According to RPBE, hcp Ru in P63/mmc has a V/N of 14.0 A^3/atom. Experiment gives it a volume of 13.57 Å³/atom (diffraction).

According to r²SCAN, Ba₃Ca intermetallic in Fm-3m, cubic has a V/N of 58.9 A^3/atom.